First-principles data

compound  space group  system  theory  result  measured
BaAg2CuV2O8  P-1  -  r2SCAN  density ρ 5.61 g/cm3; E_hull (compound itself excluded from the hull) 13 meV per atom; energy of cohesion 5.10 eV/atom  -
rhombohedral SrSi2  R-3m  -  r2SCAN  ΔH_f -0.37 eV/atom  SrSi2 (I41/amd): formation enthalpy = -120.9 kJ/mol (298 K, Knudsen effusion mass spectrometry and weight loss)
tetragonal KCuCoSe2  I-4m2  -  r2SCAN  largest local moment 2.21 μB; magnetisation μ_0M 0.00 T  -
spinel Na2WO4  -  -  r2SCAN  density ρ 5.20 g/cm3; E_hull (compound itself excluded from the hull) -78 meV per atom; energy of cohesion 5.41 eV/atom  -
cubic CsLi2Bi  Fm-3m  -  r2SCAN+rVV10  magnetization M 0.00 Bohr magnetons per atom  -
trigonal Li2MnO2  P-3m1  -  r2SCAN  G 59 GPa; tensile modulus 151 GPa  -
cubic TiFeBeSi  F-43m  -  r2SCAN  ΔH_f -0.37 eV/atom  -
monoclinic Ba2ThSnO6  C2/m  -  r2SCAN  density ρ 7.38 g/cm3; energy of cohesion 6.09 eV/atom  -
cubic RuSbS  F-43m  -  PBE  magnetization M 0.00 Bohr magnetons per atom  -
GdPdAuIn  R-3m  -  r2SCAN  volume per atom 20.6 Å³ per atom  -
orthorhombic GdYSc2O6  Pmc21  -  PBE  magnetization M 0.00 Bohr magnetons per atom  -
orthorhombic LiNi2OsO6  Pmn21  -  r2SCAN  volume per atom 10.0 Å³ per atom  -
tetragonal Rb4Ag2Ti3F20  I-4m2  -  r2SCAN+U  volume per atom 20.4 Å³ per atom  -
Cs3VI2Br3  Cmcm  -  r2SCAN+U  calculated minimum vertical gap between the valence and conduction bands 3.19 eV  -
Al2TaO5F  Pmn21  -  r2SCAN+D4  ΔH_f -3.30 eV/atom  -
tetragonal Be3As2  I-42d  -  r2SCAN  ΔH_f -0.17 eV/atom  -
tetragonal BaLa2CoS5  I4/mcm  -  r2SCAN  density ρ 4.86 g/cm3; E_hull (compound itself excluded from the hull) -24 meV per atom; energy of cohesion 5.35 eV/atom  -
rhombohedral Ag3Pd3O8  R-3m  -  r2SCAN  largest local moment 0.34 μB; magnetisation μ_0M 0.07 T; magnitude of the spin polarization at the Fermi level 99 %; energy of the lowest non-ferromagnetic order relative to the ferromagnetic state 30.4 meV per magnetic atom  -
trigonal BaAs2O6  P-31m  -  r2SCAN  volume per atom 13.6 Å³ per atom  -
orthorhombic NiPdPt  Imm2  -  PBE  ΔH_f -0.02 eV/atom  -
hexagonal K2Se2  P-62m  -  HSEsol  volume per atom 33.0 Å³ per atom  -
triclinic (PCl3)(POCl3)  P-1  -  r2SCAN+D4  density ρ 1.99 g/cm3; E_hull (compound itself excluded from the hull) 14 meV per atom  -
tetragonal LiCr2N2  I4/mmm  -  r2SCAN  calculated energy gap 0.00 eV  -
rhombohedral CuFeF6  R-3  -  HSE06  magnetization M 0.38 Bohr magnetons per atom  -
Mn2Pt3O8  R-3m  -  r2SCAN+U  ΔH_f -1.04 eV/atom  -
monoclinic Hf2TiO6  P21/c  non-spin-polarized  HSE06  volume per atom 11.2 Å³ per atom  -
rhombohedral Cr3MoSe6  R-3  -  r2SCAN  calculated minimum vertical gap between the valence and conduction bands 0.44 eV  -
orthorhombic RbBiCdTe3  Cmcm  -  r2SCAN+rVV10  density ρ 6.13 g/cm3; E_hull (compound itself excluded from the hull) -3 meV per atom; energy of cohesion 2.70 eV/atom  -
cubic CsPb6  Fm-3  -  PBE  calculated energy gap 0.93 eV  -
RbAgS  P63/mmc  -  HSE06  calculated energy gap 1.43 eV  -
tetragonal BaCu6As2  P4/mmm  -  r2SCAN+rVV10  magnetization M 0.00 Bohr magnetons per atom  -
KLiSi2O5  P21  -  r2SCAN  calculated energy gap 5.55 eV  -